Simulation summary

[PBEsol] Ga3Al3B2Sb8 in R3m, #160: elastic constant C44 = 29.53 GPa, Poisson's ratio (Hill average) = 0.265, Vickers hardness (empirical estimate) = 4.973 GPa, longitudinal speed of sound in a polycrystal = 4.484 km/s, transverse speed of sound in a polycrystal = 2.534 km/s, elastic Debye temperature = 283.2 K
[PET-OMat-S (machine-learned potential)] MgRh5 in R32, #155, +2.4% biaxial strain in the (0001) plane: energy relative to the unstrained cell = 16.89 meV/atom, mean in-plane stress, positive in tension = 7.300 GPa
[PBEsol+DMFT] NiCu2Al in P4/mmm, #123: computed band gap = 0.0 eV
[LDA] wurtzite aluminum nitride in P63mc, #186, -0.5% uniaxial strain along [0001]: volume = 10 Å³ per atom; vs experimental value: unstrained AlN (P63mc): volume 10.43 Å³/atom (diffraction)
[MACE-MPA-0 (machine-learned potential)] In2TaNbO8 in P2, #3: shear modulus (Hill average) = 63.08 GPa, Young's modulus (Hill average) = 167.3 GPa, highest zone-centre vibration of the computed cell = 769.1 cm⁻¹, Poisson's ratio (Hill average) = 0.326, longitudinal speed of sound in a polycrystal = 5.934 km/s, transverse speed of sound in a polycrystal = 3.014 km/s
[SCAN] BePbSb2 in I-42d: formation energy = 0.1 eV per atom
[HSE06] MgCrCl6 in R-3, #148 (remark: doubtful): computed band gap = 0.5 eV
[PBEsol] NiHfN2 in I41/amd, #141 (remark: not the ground state; doubtful): formation energy = -0.8 eV per atom
[LDA+U] LiPr2O3H in Immm, #71: largest spin moment on one atom = 1.865 μB
[HISS] LiPd2Au9 in P-3m1, #164: density of states within about 0.4 eV of the Fermi level = 0.237 states/eV per atom
[HSE06] Ni5Al in Cmmm (remark: doubtful; without LO-TO splitting): highest zone-center phonon = 315 cm⁻¹
[WC] BePbZn2S4 in I-42m, #121: volume = 20 Å³ per atom
[r2SCAN] Mg2NiAg in P4/mmm, #123: formation energy = -0.2 eV per atom
[MS2] Mo3WO6 in R3 (remark: doubtful: it includes the strain energy of another functional's geometry): formation energy = -1.8 eV per atom
[PET-OMAD-S (machine-learned potential)] ZrCu2Ga in Fm-3m, #225 (remark: without LO-TO splitting): highest zone-center phonon = 212 cm⁻¹
[PBE0-1/3] Sr3ZnO4 in Cmmm, #65: computed band gap = 4.9 eV